Calculated properties

r2SCAN meta-GGA gives Pd3Ag (space group Pm-3m) (-1.5% biaxial strain in the (001) plane) (remark: doubtful) a Fermi-surface average of vF of 3.110 10⁵ m/s. SCAN gives HfZrMoNi (space group P4mm) (remark: doubtful: it includes the strain energy of another functional's geometry) a formation energy per atom of -0.26 eV atom⁻¹. r2SCAN+SOC predicts that AlCuGaIr (space group No. 67) has a calculated energy band gap of 0.00 eV. In experiments on Li2AgAl (F-43m), the volume is 16.00 Å³/atom (diffraction). DFT (PBEsol) gives Li2AgAl (space group F-43m) a volume per atom of 15.1 Å³/atom.